ilmenite-type NbLiO₃
functional: GGA-PBEsol
volume: 11.0 Å³ per atom
measured: volume = 11.26 Å³/atom (diffraction)